First-principles data

Q: What does HSE06+D3(BJ) give for MoO2 in R3m?
A: The atomic volume is 10.8 Å³ per atom.
In the lab, MoO2 (P21/c) shows a volume of 10.83 Å³/atom (diffraction).